Task: estimate the DFT-HSE06 result for boron nitride (space group No. 194).
Answer: computed minimum direct band gap 5.42 eV
Measurements on BN (hexagonal (layered), P63/mmc) find a smallest direct gap of 6.42 eV (film, 300 K, photocurrent excitation spectroscopy).

Task: estimate the DFT-HSE06 result for K(PF6)Kr (space group No. 216).
Answer: computed minimum direct band gap 8.77 eV